Calculated properties

* Au12 La2 Pd5 [R-3m]: r²SCAN volume 19.0 Å³ per atom
* Cs1 Cu1 P1 Se2 Te1 [P21/c]: r²SCAN volume 31.0 Å³ per atom
* Bi2 Cs4 Mg1 [I4/mcm]: r²SCAN volume 50.2 Å³ per atom
* B-Nb2O5: HSE06 volume 12.0 Å³ per atom [experiment: volume = 11.91 Å³/atom (diffraction)]